First-principles data

We ran DFT-HSE06 on Sr₂MnNpS₆ (space group P2₁/c, #14) and found that its computed least direct gap is 0.31 eV.
When YbMnF₇ (space group P2₁, #4) is calculated with DFT-HSE06, the computed least direct gap is 4.76 eV.
We ran DFT-HSE06 on K₂MnCr₂S₆ (space group C2/m, #12) and found that its computed least direct gap is 1.40 eV.
When Sr₂Co(PO₄)₂ (space group P2₁/c, #14) is calculated with DFT-HSE06, the computed least direct gap is 4.94 eV.
When NaCoScCl₆ (space group P3̄1c, #163) is calculated with DFT-HSE06, the computed least direct gap is 4.43 eV.
We ran DFT-HSE06 on NaLi2LaP2 (space group P-3m1) and found that its computed least direct gap is 1.74 eV and its computed band gap with spin-orbit coupling is 1.21 eV.
We ran DFT-HSE06 on Cs₃NaBe₂F₈ (space group P3̄m1, #164) and found that its computed least direct gap is 9.09 eV and its computed band gap with spin-orbit coupling is 9.01 eV.
When C₁₂H₁₃Cl₃N₄O (space group P1̄, #2) is calculated with r2SCAN+rVV10, the computed least direct gap is 2.05 eV.
We ran DFT-HSE06 on Cs₂SrPu₃O₁₂ (space group R3̄m, #166) and found that its computed least direct gap is 2.73 eV.
When C₂₈H₃₆N₁₂ (space group P1̄, #2) is calculated with r2SCAN+rVV10, the computed least direct gap is 2.38 eV.
We ran DFT-HSE06 on Sr2CaBi2 (space group Ibam) and found that its computed least direct gap is 1.13 eV, its computed band gap with spin-orbit coupling is 0.58 eV and its computed least direct gap with spin-orbit coupling is 0.80 eV.
We ran DFT-HSE06 on CoSbTe₃ (space group Pnma, #62) and found that its computed least direct gap is 0.61 eV, its computed band gap with spin-orbit coupling is 0.13 eV and its computed least direct gap with spin-orbit coupling is 0.51 eV.
We ran r2SCAN+U on Na₄ZnMnO₆ (space group C2, #5) and found that its computed least direct gap is 0.52 eV.
We ran DFT-r2SCAN on Sr₂SiS₈O₂₈ (space group P2₁/c, #14) and found that its computed least direct gap is 5.96 eV.
When Rb3InH6 (space group Cmc21) is calculated with DFT-HSE06, the computed least direct gap is 3.85 eV and the computed band gap with spin-orbit coupling is 3.78 eV.
We ran DFT-HSE06 on C₁₆H₁₂N₂O (space group P1, #1) and found that its computed least direct gap is 3.81 eV and its computed band gap with spin-orbit coupling is 3.78 eV.
When C18H42O2OsP2 (space group P-1) is calculated with r2SCAN+rVV10, the computed least direct gap is 2.45 eV and the computed band gap with spin-orbit coupling is 2.28 eV.
When Ba₄AsPO (space group Cmcm, #63) is calculated with r2SCAN+rVV10, the computed least direct gap is 0.93 eV.
When Cu7P12S9Cl7 (space group P63mc) is calculated with DFT-HSE06, the computed least direct gap is 2.90 eV and the computed band gap with spin-orbit coupling is 2.68 eV.
When CoCN₂ (space group P6₃/mmc, #194) is calculated with DFT-HSE06, the computed least direct gap is 3.20 eV.
When Rb2ScF5 (space group C2/m) is calculated with DFT-HSE06, the computed least direct gap is 9.25 eV and the computed band gap with spin-orbit coupling is 9.21 eV.
We ran DFT-HSE06 on Rb₃Na₃CrBr₈ (space group C2/m, #12) and found that its computed least direct gap is 3.04 eV.
When LiBiO2 (space group Ibam) is calculated with GW (G₀W₀@r2SCAN), the computed least direct gap is 3.74 eV, the quasiparticle weight at valence top is 0.76, the quasiparticle weight at conduction bottom is 0.81, the computed band gap with spin-orbit coupling is 3.55 eV and the computed least direct gap with spin-orbit coupling is 3.57 eV.
When Cs3Na3MgBr8 (space group R-3m) is calculated with DFT-HSE06, the computed least direct gap is 5.10 eV, the computed band gap with spin-orbit coupling is 4.93 eV and the computed least direct gap with spin-orbit coupling is 4.93 eV.
When CsGdHgTe₃ (space group Cmcm, #63) is calculated with DFT-HSE06, the computed least direct gap is 1.75 eV and the computed band gap with spin-orbit coupling is 1.54 eV.
We ran DFT-HSE06 on MnSn₂Br₆ (space group C2/m, #12) and found that its computed least direct gap is 3.30 eV and its computed band gap with spin-orbit coupling is 3.20 eV.
We ran r2SCAN+rVV10 on PdH₂S₄O₁₄ (space group P2₁/c, #14) and found that its computed least direct gap is 2.57 eV.
When YInTeO6 (space group P-31c) is calculated with DFT-HSE06, the computed least direct gap is 4.76 eV, the computed band gap with spin-orbit coupling is 4.74 eV and the computed least direct gap with spin-orbit coupling is 4.76 eV.
When ZrTaO₄ (space group I4₁md, #109) is calculated with DFT-HSE06, the computed least direct gap is 0.83 eV.
When EuCuTeF (space group P4/nmm, #129) is calculated with DFT-HSE06, the computed least direct gap is 2.24 eV and the computed band gap with spin-orbit coupling is 1.98 eV.
When Li₂AgTiF₈ (space group Cmmm, #65) is calculated with DFT-HSE06, the computed least direct gap is 3.04 eV.
When NaInO₂ (space group R3̄m, #166) is calculated with GW (G₀W₀@r2SCAN), the computed least direct gap is 4.31 eV, the quasiparticle weight at valence top is 0.76, the quasiparticle weight at conduction bottom is 0.84, the computed band gap with spin-orbit coupling is 4.23 eV and the computed least direct gap with spin-orbit coupling is 4.31 eV. Experiment gives NaInO2 (R-3m) a band gap of 3.9 eV (powder) and a band gap of 3.85 eV (powder, diffuse reflectance).